First-principles data

crystal	space group	theory	mean atomic volume [Å³ per atom]	observed
CsAuTe	Cmcm	r²SCAN	43	CsAuTe (Pmma): volume = 39.55 Å³/atom (diffraction)